Computed values

r2SCAN predicts that Mg2Pt (space group I4/mcm) has an E_form of -0.75 eV atom⁻¹. As measured, it has a formation enthalpy of -195.6 kJ/mol (powder, 298 K, solution calorimetry in tin).

rev-vdW-DF2 gives LiSrBi2I (space group P4/nmm) an E_form of -0.88 eV atom⁻¹.

rev-vdW-DF2 predicts that Bi2 In2 P2 Se3 (space group #160) has an E_form of -0.21 eV atom⁻¹.

r2SCAN predicts that Cs1 N2 Nb1 (space group #227) has an E_form of -1.01 eV atom⁻¹.